Compound & Symmetry & Method & Result & experiment \\
\hline
Zn$_3$In$_2$S$_6$ & P3m1 & HSE06+D3 & unit-cell edge length a 3.847 angstrom; c lattice constant 17.911 angstrom & a = 3.87, c = 18.9 Å (diffraction) \\
MgCr2O4 & Fd-3m & PBE0 & m$_{spin}$(Cr) 2.46 μ_B & ordered moment = 2.63 μB (for Cr, 4.2 K) \\